Calculated properties

compound, space group, case, measured, theory, remark, result
CsBi2CdO6, P-1, -, -, r2SCAN+rVV10, -, volume 21.0 Å³/atom
Li(NH3)Cl, P21, -, -, DFT-HSE06, -, calculated band gap 6.51 eV
Gd2SiS, R-3m, -, -, DFT-PBE, -, magnetic moment 0.00 μB/atom
Li2CoS2, I212121, -, -, a study of an altermagnet's splitting in HSE06 (with PBEsol's k-mesh correction), from a coarse k-mesh, mean altermagnetic splitting in HSE06 0.036 eV
AgPtTe4, P-3m1, -, -, r2SCAN+rVV10, -, density 8.96 g/cm³; energy above competing phases 62 meV/atom; cohesive energy 3.39 eV/atom; states at Fermi level 0.57 per eV per atom
SrSi6ON8, Imm2, -, -, DFT-r2SCAN, -, volume 11.9 Å³/atom
Tb2SnS5, Pbam, -, -, DFT-r2SCAN, -, formation energy -1.69 eV/atom
Ra2LaPaO6, R-3, -, -, DFT-r2SCAN, -, magnetic moment 0.00 μB/atom
TlAgF6, P-1, -, -, AFQMC on cohesion (with the RPA's size correction), -, cohesive energy by AFQMC 2.67 eV per atom; share of the cohesive energy that comes from correlation 55 %
Fe3Co3Si2, P-4m2, -, -, r2SCAN+rVV10, -, calculated band gap 0.00 eV
VOs, Pm-3m, -, -, DFT-PBEsol, -, volume 13.3 Å³/atom
CsPbTaO4, Cm, -, -, DFT-HSE06, -, calculated least direct gap 3.75 eV
La2ZnCoO6, R-3, "double counting: following, kelvin: 600", -, "PBEsol+DMFT at 600 K, paramagnetic", -, paramagnet's largest lasting local moment along one axis by DMFT 1.0 μB; largest instantaneous local moment along one axis by DMFT 1.58 μB
Mn3CSb, R-3m, -, -, DFT-r2SCAN, -, formation energy -0.09 eV/atom
KCu2F5, C2/c, -, -, DFT-r2SCAN, -, largest atomic moment 0.74 μB; magnetisation 0.00 T; lead of parallel spins over the best other order -42 meV per magnetic atom
LiCuO, Cmme, -, "LiCuO (I4/mmm): formation enthalpy = -391.9 kJ/mol (powder, 298 K, oxide melt drop solution calorimetry)", DFT-r2SCAN, -, formation energy -1.26 eV/atom
K6AuO2I, Fm-3m, -, -, r2SCAN+rVV10, -, density 3.45 g/cm³; energy above competing phases 16 meV/atom; cohesive energy 2.77 eV/atom
PaOs2B2, Fddd, -, -, DFT-PBEsol, -, formation energy -0.37 eV/atom
CsAgWO4, I-4, -, -, DFT-PBEsol, -, magnetic moment 0.00 μB/atom
rhenium monoxide (ReO), Pm-3m, -, -, DFT-PBE, -, shear modulus 103 GPa; Young's modulus 279 GPa
scheelite-type SrZnF4, -, -, -, r2SCAN0, -, calculated band gap 8.85 eV
strontium hydrogen phosphate (SrHPO4), P1, -, -, DFT-r2SCAN, -, electronic permittivity by r2SCAN 2.63
RbCd2Zn2Sb3, R-3m, -, -, r2SCAN+rVV10, -, volume 29.7 Å³/atom
RhTeI, P63mc, -, -, DFT-HSE06, -, calculated least direct gap 1.62 eV
La4In2O9, C2/m, -, -, DFT-r2SCAN, -, density 6.66 g/cm³; cohesive energy 6.11 eV/atom
Ni7O8, Fm-3m, "u: 6.0, double counting: fixed, kelvin: 1200", -, "PBEsol+DMFT at 1200 K with U = 6 eV and a fixed double counting, paramagnetic", -, paramagnet's gap by DMFT 0.4 eV; paramagnet's largest lasting local moment along one axis by DMFT 1.8 μB; largest instantaneous local moment along one axis by DMFT 1.82 μB
Pb2FeNbO6, Amm2, -, "PbFe0.5Nb0.5O3 (alloy, rhombohedral perovskite, R3): ordered moment = 0.8 μB (polycrystal, for Fe, 77 K, neutron diffraction)", r2SCAN+U, -, largest atomic moment 3.79 μB; magnetisation 0.00 T; lead of parallel spins over the best other order -125 meV per magnetic atom
MnCoBe4, P63mc, -, -, DFT-r2SCAN, -, volume 8.8 Å³/atom
Y2ReOs3, P63/mmc, -, -, DFT-PBE, -, density 14.17 g/cm³; cohesive energy 7.19 eV/atom; states at Fermi level 1.09 per eV per atom
CaPdH2, Cmcm, -, -, DFT-r2SCAN, -, formation energy -0.52 eV/atom
La4Sb3O4, Amm2, -, -, r2SCAN+rVV10, -, density 6.39 g/cm³; cohesive energy 6.06 eV/atom; states at Fermi level 0.13 per eV per atom
CoAu2CrO4, P-3m1, -, -, r2SCAN+U, -, volume 11.5 Å³/atom